InKC2O6 [R-3] (under biaxial strain of +1.6% in the (0001) plane, other dimensions fixed) was studied in r2SCAN, where its mean distance to the nearest neighbour equals 1.524 Å, its shortest distance from K to its first shell of neighbours equals 2.771 Å and its longest distance from K to its first shell of neighbours equals 2.771 Å.

Within HSE06+D3(BJ), ZrWS4 [P2/m] is found to have a calculated band gap of 0.00 eV.

CaGe2P2 [C2/m] was studied in LDA, where its volume equals 19.6 Å³ per atom.

Within PBEsol, the calcium zirconium fluoride CaZrF6 [R-3] (remark: without LO-TO splitting) is found to have a highest zone-center phonon frequency of 621 cm⁻¹. Experimentally, CaZrF6 (Fm-3m) has a highest zone-centre phonon of 637 cm⁻¹ (powder, 295 K, micro-Raman).

Within PBEsol+D3, In3BN3P [P3m1] is found to have a volume of 14.7 Å³ per atom.

Ca3PIBr2 [P4/mmm] was studied in PBEsol (remark: doubtful), where its mean electronic relative permittivity equals 5.505 and its long-wavelength refractive index (mean over directions) equals 2.346.

the beryllium cadmium zinc telluride BeCd2ZnTe4 [I-4] was studied in MS-B86bl, where its formation energy equals -0.43 eV per atom.

Within DD-PBE0+SOC, Zn3HgS2Se2 [Pm] (+2% axial strain in the [100] direction) is found to have a calculated band gap of 1.65 eV.

Within LDA, the cesium potassium gold chloride Cs3KAuCl3 [P4/mmm] is found to have a volume of 36.9 Å³ per atom.

YZrAs2 [C2/m] was studied in PET-MAD-S 1.6 (machine-learned potential), where its highest zone-centre vibration of the computed cell equals 223.7 cm⁻¹.

the Ta-Ru-Ir-Al compound TaRuIrAl [Pmmm] was studied in MACE-MPA-0 (machine-learned potential) (remark: without LO-TO splitting), where its highest zone-center phonon frequency equals 285 cm⁻¹.

Mo2RuRh3Si2 [I4mm] (-0.8% uniaxial strain along [110]) was studied in r2SCAN, where its mean transverse strain equals 0.187 %.

ordered Ge0.5Si0.5C [R3m] was studied in PBEsol (remark: without LO-TO splitting), where its highest zone-center phonon frequency equals 927 cm⁻¹.

the Fe-Pd-Pt compound FePdPt2 [P4/mmm] (+0.75% axial strain in the [110] direction) was studied in r2SCAN, where its mean transverse strain equals -0.243 %.

CrMo2Ir6Zn3 [Cmmm] was studied in r2SCAN, where its volume equals 13.9 Å³ per atom.

Within SCAN+rVV10, SrAg3Al2 [P6/mmm] (remark: doubtful) is found to have a density of states within about 0.4 eV of the Fermi level of 0.432 states/eV per atom.

Al3InSbAs3 [Pm] was studied in PBEsol, where its calculated smallest direct gap equals 0.616 eV.

Within DD-r2SCANH, the thallium mercury indium chloride TlHgInCl6 [P312] is found to have a calculated smallest direct gap of 5.543 eV.

the barium strontium iridium germanide BaSrIr4Ge4 [Cmmm] was studied in PBEsol, where its lowest optical phonon at the zone centre (negative if imaginary) equals 77.14 cm⁻¹.

Within r2SCAN+D3(BJ)-ATM, Ga6NP5 [Pmm2] is found to have a formation energy of -0.45 eV per atom.

Within PET-OMat-S (machine-learned potential), the La-Rh-Ni-Ga compound LaRhNiGa2 [I-4m2] is found to have an elastic constant C44 of 42.70 GPa, a Poisson's ratio (Hill average) of 0.355, a longitudinal speed of sound in a polycrystal of 4.178 km/s, a transverse speed of sound in a polycrystal of 1.981 km/s and an elastic Debye temperature of 250.8 K.

HCdOF [Pnma] was studied in PBEsol, where its volume equals 11.9 Å³ per atom.

Al4In2P3As3 [P3m1] was studied in MACE-MPA-0 (machine-learned potential) (remark: without LO-TO splitting), where its highest zone-center phonon frequency equals 426 cm⁻¹.

the titanium molybdenum silicide Ti2MoSi [Ama2] was studied in r2SCAN (remark: doubtful), where its resistivity at 300 K equals 119.4 μΩ cm.

Within PBEsol, rutile VO2 [P42/mnm] (at 2.5 GPa) is found to have a volume of 9.5 Å³ per atom. In experiments on VO2 (P42/mnm) at ambient pressure, the volume is 9.77 Å³/atom (diffraction).

Within r2SCAN+rVV10, 1T-VSe2 [P-3m1] (+1% axial strain in the [0001] direction) is found to have a net magnetic moment of 0.36 μB per atom.

the Hf-Ni-Cu compound HfNi2Cu [P4/mmm] was studied in MACE-MPA-0 (machine-learned potential), where its shear modulus (Hill average) equals 56.60 GPa, its Young's modulus (Hill average) equals 151.1 GPa, its elastic constant C11 equals 190.3 GPa, its elastic constant C12 equals 139.2 GPa, its elastic constant C13 equals 119.7 GPa and its elastic constant C33 equals 239.4 GPa.

CdZn3Se4 [Pmm2] was studied in MS0, where its formation energy equals -0.66 eV per atom.

BaNaSF [P4/nmm] was studied in PBEsol, where its hole mass (harmonic mean over directions) equals 1.113 m_e, its shear modulus (Hill average) equals 22.50 GPa, its Young's modulus (Hill average) equals 57.51 GPa, its elastic constant C11 equals 84.84 GPa and its elastic constant C12 equals 18.50 GPa.

the Pd-Cu-Al compound Pd2CuAl3 [P4/mmm] was studied in PBEsol, where its volume equals 13.7 Å³ per atom.

Within LDA, Pt3Se4Te2 [P3m1] (pressure: 2 GPa) is found to have a volume of 20.0 Å³ per atom.

Within HSE06, the Ta-Nb-Ru-Ni compound TaNbRu4Ni2 [I4/mmm] is found to have a calculated band gap of 0.00 eV.